compound	symmetry	method	remark	result	observed
AuCu2GaS4	I-42m	AM05	-	D(E) averaged from about 0.2 eV below to about 0.2 eV above E_F 0.640 states/eV per atom	-
PtFe	R-3m	SevenNet-l3i5 (machine-learned potential)	-	bulk modulus B 201 GPa	PtFe (L1_0 tetragonal, P4/mmm): bulk modulus 231 GPa (300 K, high-pressure synchrotron powder XRD)
Sc6HfZr	Pmm2	AM05	-	D(E) averaged from about 0.2 eV below to about 0.2 eV above E_F 1.743 states/eV per atom	-
MgBeCd4S6	Cm	revTPSS	doubtful: it includes the strain energy of another functional's geometry	E_f -0.79 eV/atom	-
V3Pt5	P4/mmm	optB88-vdW	-	calculated bandgap 0.00 eV	-
ordered Nb0.8Ta0.2C	I4/m	r2SCAN+SOC	-	E_f -0.70 eV/atom	-
RhSn2	Fddd	GGA-PBEsol	-	E_f -0.41 eV/atom	-
germane	I-43m	LDA	doubtful	direction-averaged hole mass m_h (harmonic mean) 1.273 m₀	-
VSb3N5	Cm	r²SCAN	-	average distance from the Sb site to its 6 nearest neighbors 2.570 Å	-
iron distannide	Fddd	HSEsol	-	D(E) averaged from about 0.4 eV below to about 0.4 eV above E_F 0.311 states/eV per atom; spin polarization ratio near the Fermi energy -0.48 %; largest local magnetic moment (spin contribution) 2.896 μB	FeSn2 (I4/mcm): ordered moment 1.7 μB (for Fe, at 5 K)
LaBiAl2O6	P4/mmm	SevenNet-0 (machine-learned potential)	-	softest optical mode frequency at q = 0 (negative if unstable) -137.8 1/cm	-
InGa3As3Bi	R3m	MACE-MPA-0 (machine-learned potential)	without LO-TO splitting	maximum zone-center phonon frequency (no LO-TO splitting) 239 1/cm	-